First-principles data

In experiments on TlBiS2 (R-3m), the volume is 26.59 Å³/atom (295 K, diffraction). According to DFT-r2SCAN, thallium bismuth sulfide (TlBiS2) [R-3m, No. 166] has a volume of 27.3 Å3/atom.
According to DFT (LDA), HgZnS2 [P3m1] (remark: without LO-TO splitting) has an ω_max(Γ) of 338 cm-1.
At the DFT-PBEsol level, NaFeNb2O6 [P4/mmm, No. 123] shows a calculated Eg of 0.00 eV.
At the PBE+D3(BJ) level, 1T-niobium ditelluride [P-3m1, No. 164] (+3% biaxial strain in the (0001) plane) shows a relative change in the (0001) interplanar spacing of -2.000 %.
At the rigid-ion Morse (force field) level, MgZnSc4O8 [F-43m, No. 216] shows a volume of 11.9 Å3/atom.
According to r2SCAN+rVV10, TlGaSeTe [P-6m2] has a formation enthalpy of -0.32 eV per atom.
According to DFT (LDA), silicon (Si) [Ia-3, No. 206] (-1% biaxial strain in the (001) plane) has an E_strained − E_unstrained of 2.283 meV per atom and a mean in-plane stress σ∥ (positive = tensile) of -1.918 GPa.
At the GFN1-xTB (tight binding) level, AlB3N4 [Pm, No. 6] (+2% uniaxial strain along [100], other dimensions held) shows a CBM effective mass of 0.58 m_0.